Calculated properties

compound  symmetry  case  experiment  method  remark  result
InGa3SeS3  P3m1  -  -  PET-OMAD-S+D3(BJ) (machine-learned potential)  -  bulk modulus 40 GPa
Co-Pt-Ni compound CoPt2Ni  Pmmm, #47  (001) plane strained biaxially by -4.5%  -  SevenNet-l3i5 (machine-learned potential)  -  strain energy Es 68.91 meV/atom; mean in-plane stress (negative in compression) -17.83 GPa
Zr5Al2C3  R-3m  -  -  DFT-PBEsol  -  unit-cell edge length a 3.301 Å; lattice parameter c 51.42 Å; ρ 5.606 g/cm^3; mean distance to the closest neighbouring atom 2.424 Å; shortest bond length from C to its first coordination sphere 2.239 Å; longest C–X distance (X = first-shell neighbor) 2.366 Å
Cd4SSeTe2  Pm, #6  (001) plane strained biaxially by -3%  -  DFT-PBEsol  -  strain energy Es 11.20 meV/atom; mean in-plane stress (negative in compression) -1.950 GPa
InF3 (indium fluoride)  P-3m1, #164  -  InF3 (R-3c): volume 15.19 Å³/atom (diffraction)  PET-OMat-S+D3(BJ) (machine-learned potential)  -  cell volume per atom 13.2 Å³ per atom
Y2Sc2GaN5 (yttrium scandium gallium nitride)  I4/mmm, #139  -  -  PET-OMAD-S (machine-learned potential)  without LO-TO splitting  ω_max(Γ) 760 1/cm
GeSn2N4  P21/m, #11  [001] axis strained uniaxially by +2%  -  AM05  -  theoretical smallest direct gap 0.255 eV
MnCoPd3Fe3  P-4m2  -  -  SevenNet-l3i5 (machine-learned potential)  -  elastic constant C11 39.26 GPa; elastic constant C12 118.3 GPa; elastic constant C13 34.88 GPa; elastic constant C33 79.06 GPa; elastic constant C44 20.25 GPa
LaLuO3 (lanthanum lutetium oxide)  R-3c, #167  under 8 GPa pressure  -  revPBE+D3(BJ)  -  directional harmonic mean hole mass ⟨1/mh*⟩⁻¹ 0.950 mₑ
Ag  Fm-3m  +1.2% uniaxial strain along [110]  -  PET-OMAD-S (machine-learned potential)  -  strain energy Es 0.722 meV/atom; σ (uniaxial, tension positive) 1.166 GPa
Ru-Co-Rh compound RuCoRh  I4mm, #107  -  -  DFT-PBEsol  -  ħω_p,c 5.806 eV; direction-averaged ρλ 4.830 10⁻¹⁶ Ω m²; in-plane ρλ product 4.176 10⁻¹⁶ Ω m²; ρ0λ along c 7.032 10⁻¹⁶ Ω m²
CuGaSeTe  P-6m2  -  -  PBE+D3(BJ)  -  cell volume per atom 24.5 Å³ per atom
Y2GeSiO7  Cm, #8  [001] axis strained uniaxially by +2%  -  HSE06@PBE  -  theoretical smallest direct gap 6.349 eV
TiAlN2 (titanium aluminum nitride)  P4/mmm, #123  -  -  DFT-PBEsol  -  elastic Debye temperature θD 1020 K
Au-Co-Sn compound Au5CoSn2  Pmm2, #25  under 2.5 GPa pressure  -  DFT-PBE  -  magnetic moment 0.19 Bohr magnetons per atom
Pb3HfTi2O9 (lead hafnium titanium oxide)  Cm, #8  -  -  DFT (LDA)  -  bulk modulus 127 GPa